First-principles data

CsScGeBr6 (P312) by r2SCAN+D3(BJ) -> volume 38.3 Å³ per atom
Be4CdS5 (I-4m2) by r2SCAN -> volume 16.3 Å³ per atom
YZrCu₂Ga₂ (P-6m2) by HSE06 -> bulk modulus 97 GPa
Pt₇Te (Fm-3m) by GFN1-xTB (tight binding) -> volume 17.3 Å³ per atom
chalcopyrite AgTlSe₂ by r2SCAN -> volume 29.3 Å³ per atom [expt.: AgTlSe2 (P-31m): volume 28.01 Å³/atom (diffraction)]
La₃SnC (I4mm) by SG4 -> density of states within about 0.2 eV of the Fermi level 0.755 states/eV per atom
CaAgMgSi2 (I-4m2) by rev-vdW-DF2 -> formation energy -0.36 eV per atom
Ti₄Ga₃ (P6/mmm) by rMS-RPBEl -> density of states within about 0.2 eV of the Fermi level 0.399 states/eV per atom
NbWMoMn (Imm2) by LDA -> density of states within about 0.4 eV of the Fermi level 0.630 states/eV per atom
LaGd₂Pb₉ (P-3m1) by r2SCAN -> formation energy -0.44 eV per atom
Pt₂Cu (I4/mmm) by MACE-MPA-0 (machine-learned potential) -> lowest optical phonon at the zone centre (negative if imaginary) 86.74 cm⁻¹
RuAlCl₆ (R-3m), under uniaxial strain of -2% in the [0001] direction by r2SCAN+rVV10 (remark: not the ground state; doubtful: the run may have ended in a false, metastable or unconverged electronic or spin state) -> highest zone-centre vibration of the computed cell 493.4 cm⁻¹
Hf2ZrTi6CN2 (Cm) by AM05 -> formation energy -0.95 eV per atom
RaMg₂SeS₂ (Immm) by PBEsol -> volume 24.3 Å³ per atom
ordered GaAs₀.₇₅Sb₀.₂₅ (Amm2) by r2SCAN -> volume 24.2 Å³ per atom
HfReS₂Te₂ (P3m1) by vdW-DF -> density of states within about 0.2 eV of the Fermi level 0.568 states/eV per atom
TaMo₅ (Cmmm), under biaxial strain of +1% in the (001) plane by r2SCAN -> longest distance from Mo to its first shell of neighbours 2.788 Å, strain normal to the (001) plane -0.882 %
Y₃AgZn₂ (P4/mmm) by MACE-MPA-0 (machine-learned potential) -> volume 23.4 Å³ per atom
Sr₂ZnO₃ (Immm) by PBEsol -> formation energy -2.20 eV per atom
ordered AlAs₀.₇₅Sb₀.₂₅ (Pmm2), under biaxial strain of -0.5% in the (001) plane by r2SCAN (remark: without LO-TO splitting) -> highest zone-center phonon frequency 383 cm⁻¹
Sc₃CoIn₂ (P4/mmm) by PBEsol -> volume 19.3 Å³ per atom
La₃Zn₂ (I4/mmm) by PBEsol -> resistivity times mean free path, ρλ (in the basal plane) 13.92 10⁻¹⁶ Ω m², resistivity times mean free path, ρλ (along c) 34.37 10⁻¹⁶ Ω m², Poisson's ratio (Hill average) 0.237, longitudinal speed of sound in a polycrystal 3.155 km/s, transverse speed of sound in a polycrystal 1.853 km/s, elastic Debye temperature 204.4 K
BaPdZn2Al (Imm2), at 2 GPa by vdW-DF-cx -> density of states within about 0.2 eV of the Fermi level 0.508 states/eV per atom
ordered Mg₀.₂Zn₀.₈S₀.₈Se₀.₂ (Imm2) by optPBE-vdW -> hole mass (harmonic mean over directions) 0.455 m_e